Within PBEsol, ferroelectric LiTaO3 (R3c) is found to have a C44 of 92.58 GPa, a νH of 0.218, a longitudinal acoustic velocity (polycrystalline average) of 5.750 km s⁻¹, a transverse elastic wave velocity in the polycrystal of 3.451 km s⁻¹ and a Debye temperature from elastic wave velocities of 519.0 K. In experiments on it, the C44 is 94 GPa (trigonal, single crystal, constant electric field), the Poisson's ratio is 0.207 (trigonal, 298 K, Hill average of single-crystal elastic constants), the longitudinal speed of sound is 6.19 km/s, the transverse speed of sound is 3.6 km/s and the Debye temperature is 504 K (from elastic constants, tantalum-rich crystal).
Nb2CGa MAX phase (P63/mmc) was studied in r2SCAN, where its wavenumber of the lowest-lying optical phonon at the Brillouin zone centre (negative if imaginary) equals 82.70 cm⁻¹.
Within GLLB-SC, ordered Ge0.25Si0.75O2 (C2/m) is found to have a calculated smallest valence-to-conduction band gap at the same k-point of 6.405 eV.
Within LDA, ordered SrBr1.5I0.5 (P-6m2) (+1.5% (10-10) biaxial strain) is found to have a calculated smallest valence-to-conduction band gap at the same k-point of 2.780 eV.
TiTaSiGe (Pmmn) (+2.4% (100) biaxial strain) was studied in MACE-MPA-0 (machine-learned potential), where its total energy per atom referenced to zero strain equals 11.34 meV atom⁻¹ and its mean in-plane stress σ∥ (positive = tensile) equals 4.581 GPa.
An atomically thin sheet of ordered WSe1.5Te0.5 (in-plane uniaxial ε = -1.5%, ⊥ shortest lattice translation) was studied in HSE06@PBE, where its calculated bandgap energy equals 1.97 eV.
Within PBE+U, Eu5Ge2Bi2 (Cmce) is found to have a V/N of 33.5 Å3/atom.
CaMgTe2 (P3m1) was studied in revPBE, where its calculated smallest valence-to-conduction band gap at the same k-point equals 2.512 eV.
ordered Hf0.75Ti0.25S2 (P2/m) (+1.5% (001) biaxial strain) was studied in PBE+D3(BJ), where its lattice constant a equals 6.230 Å, its unit-cell parameter b equals 3.602 Å, its unit-cell edge length c equals 11.33 Å, its volumetric mass density equals 5.485 g/cm^3, its mean distance to the closest neighbouring atom equals 2.504 Å and its shortest Hf–neighbor distance in the first coordination shell equals 2.534 Å.
willemite-II Si3N4 (I-43d) was studied in PBE, where its V/N equals 9.9 Å3/atom. When Si3N4 (P63/m) is measured, the volume is 10.39 Å³/atom (150 K, diffraction).
Within SevenNet-0 (machine-learned potential), HfNbTa2Mo4 (P4/mmm) is found to have a formation energy from the elements of -0.26 eV per atom.
Within PBEsol, CuAu-ordered In0.5Ga0.5Sb (P-4m2) is found to have a V/N of 31.5 Å3/atom.
Within LDA, RuNiGe (P63/mmc) is found to have a formation energy from the elements of -0.07 eV per atom.
ErHfC4 (Pmmm) was studied in PBEsol, where its V/N equals 10.0 Å3/atom.
La2CrGa10 (I4/mmm) was studied in PBE, where its highest spin moment of any atom equals 2.630 μB.
Within PBE, HfPtSi (F-43m) (at p = 16 GPa) is found to have a lattice constant a of 5.935 Å, a volumetric mass density of 12.77 g/cm^3, a mean distance to the closest neighbouring atom of 2.570 Å and a mean Pt-site bond distance (CN = 8) of 2.570 Å.